[r²SCAN+rVV10, harmonic] tetragonal La1 Te4 Tl1 (space group P4/nbm): lowest optical phonon at Γ (negative if imaginary) by r2SCAN = 9 cm⁻¹, highest phonon at Γ without the LO shift by r2SCAN = 182 cm⁻¹, lowest phonon among the waves that double the cell (negative if imaginary) by r2SCAN = 24 cm⁻¹, most imaginary phonon (negative, or 0 if there is none) by r2SCAN = 0 cm⁻¹, top of the phonon spectrum by r2SCAN = 182 cm⁻¹, mean phonon frequency by r2SCAN = 85 cm⁻¹
[r²SCAN, harmonic] orthorhombic Cs2 Te2 (space group Pbam): lowest optical phonon at Γ (negative if imaginary) by r2SCAN = 26 cm⁻¹, highest phonon at Γ without the LO shift by r2SCAN = 173 cm⁻¹, lowest phonon among the waves that double the cell (negative if imaginary) by r2SCAN = 18 cm⁻¹, most imaginary phonon (negative, or 0 if there is none) by r2SCAN = 0 cm⁻¹, top of the phonon spectrum by r2SCAN = 173 cm⁻¹, mean phonon frequency by r2SCAN = 64 cm⁻¹
[r²SCAN, harmonic] tetragonal cerium(IV) germanate (CeGeO4) (space group I41/amd): lowest optical phonon at Γ (negative if imaginary) by r2SCAN = 95 cm⁻¹, highest phonon at Γ without the LO shift by r2SCAN = 827 cm⁻¹, lowest phonon among the waves that double the cell (negative if imaginary) by r2SCAN = 57 cm⁻¹, most imaginary phonon (negative, or 0 if there is none) by r2SCAN = 0 cm⁻¹, top of the phonon spectrum by r2SCAN = 843 cm⁻¹, mean phonon frequency by r2SCAN = 351 cm⁻¹
[r²SCAN, harmonic] monoclinic Al1 As1 Ga2 Se3 (space group Cm), element: Se: lowest optical phonon at Γ (negative if imaginary) by r2SCAN = 48 cm⁻¹, highest phonon at Γ without the LO shift by r2SCAN = 419 cm⁻¹, lowest phonon among the waves that double the cell (negative if imaginary) by r2SCAN = 39 cm⁻¹, most imaginary phonon (negative, or 0 if there is none) by r2SCAN = 0 cm⁻¹, top of the phonon spectrum by r2SCAN = 436 cm⁻¹, mean phonon frequency by r2SCAN = 182 cm⁻¹
[r²SCAN, harmonic] CsCl-type nickel monosilicide: lowest optical phonon at Γ (negative if imaginary) by r2SCAN = 241 cm⁻¹, highest phonon at Γ without the LO shift by r2SCAN = 241 cm⁻¹, lowest phonon among the waves that double the cell (negative if imaginary) by r2SCAN = 54 cm⁻¹, most imaginary phonon (negative, or 0 if there is none) by r2SCAN = 0 cm⁻¹, top of the phonon spectrum by r2SCAN = 376 cm⁻¹, mean phonon frequency by r2SCAN = 208 cm⁻¹; vs measured: NiSi (Pnma): highest zone-centre phonon = 398 cm⁻¹ (film, Raman scattering at room temperature)
[r²SCAN+rVV10, harmonic] triclinic Al2 O12 Sn4 (space group P-1): lowest optical phonon at Γ (negative if imaginary) by r2SCAN = 76 cm⁻¹, highest phonon at Γ without the LO shift by r2SCAN = 876 cm⁻¹, lowest phonon among the waves that double the cell (negative if imaginary) by r2SCAN = 18 cm⁻¹, most imaginary phonon (negative, or 0 if there is none) by r2SCAN = 0 cm⁻¹, top of the phonon spectrum by r2SCAN = 879 cm⁻¹, mean phonon frequency by r2SCAN = 405 cm⁻¹
[r²SCAN+rVV10, harmonic] hexagonal Ge3 O9 Sb2 (space group P63/m): lowest optical phonon at Γ (negative if imaginary) by r2SCAN = 66 cm⁻¹, highest phonon at Γ without the LO shift by r2SCAN = 909 cm⁻¹, lowest phonon among the waves that double the cell (negative if imaginary) by r2SCAN = 7 cm⁻¹, most imaginary phonon (negative, or 0 if there is none) by r2SCAN = 0 cm⁻¹, top of the phonon spectrum by r2SCAN = 929 cm⁻¹, mean phonon frequency by r2SCAN = 378 cm⁻¹
[r²SCAN, harmonic] Li5Ba3Cu2 (space group P4/mbm): lowest optical phonon at Γ (negative if imaginary) by r2SCAN = 38 cm⁻¹, highest phonon at Γ without the LO shift by r2SCAN = 384 cm⁻¹, lowest phonon among the waves that double the cell (negative if imaginary) by r2SCAN = 23 cm⁻¹, most imaginary phonon (negative, or 0 if there is none) by r2SCAN = 0 cm⁻¹, top of the phonon spectrum by r2SCAN = 384 cm⁻¹, mean phonon frequency by r2SCAN = 153 cm⁻¹
[r²SCAN, harmonic] monoclinic Re1 Sc2 Si2 (space group C2/m): lowest optical phonon at Γ (negative if imaginary) by r2SCAN = 120 cm⁻¹, highest phonon at Γ without the LO shift by r2SCAN = 433 cm⁻¹, lowest phonon among the waves that double the cell (negative if imaginary) by r2SCAN = -38 cm⁻¹, most imaginary phonon (negative, or 0 if there is none) by r2SCAN = -38 cm⁻¹, top of the phonon spectrum by r2SCAN = 452 cm⁻¹
[r²SCAN, harmonic] orthorhombic Al1 Ga2 In1 O6 (space group Pna21): lowest optical phonon at Γ (negative if imaginary) by r2SCAN = 43 cm⁻¹, highest phonon at Γ without the LO shift by r2SCAN = 783 cm⁻¹, lowest phonon among the waves that double the cell (negative if imaginary) by r2SCAN = 35 cm⁻¹, most imaginary phonon (negative, or 0 if there is none) by r2SCAN = 0 cm⁻¹, top of the phonon spectrum by r2SCAN = 787 cm⁻¹, mean phonon frequency by r2SCAN = 397 cm⁻¹
[harmonic phonons (r²SCAN, with PBEsol+U's Born charges)] rhombohedral Ba1 La1 Mg1 O6 Ru1 (space group R3): lowest optical phonon at Γ (negative if imaginary) by r2SCAN = -70 cm⁻¹, highest phonon at Γ without the LO shift by r2SCAN = 733 cm⁻¹, lowest phonon among the waves that double the cell (negative if imaginary) by r2SCAN = 27 cm⁻¹, most imaginary phonon (negative, or 0 if there is none) by r2SCAN = -70 cm⁻¹, top of the phonon spectrum by r2SCAN = 736 cm⁻¹
[r²SCAN+D4, harmonic] orthorhombic germanium monoselenide (GeSe) (space group Cmcm): lowest optical phonon at Γ (negative if imaginary) by r2SCAN = 22 cm⁻¹, highest phonon at Γ without the LO shift by r2SCAN = 324 cm⁻¹, lowest phonon among the waves that double the cell (negative if imaginary) by r2SCAN = 19 cm⁻¹, most imaginary phonon (negative, or 0 if there is none) by r2SCAN = 0 cm⁻¹, top of the phonon spectrum by r2SCAN = 324 cm⁻¹, mean phonon frequency by r2SCAN = 162 cm⁻¹; vs measured: GeSe (gamma, hexagonal layered, P63mc): highest zone-centre phonon = 269 cm⁻¹ (Raman spectroscopy)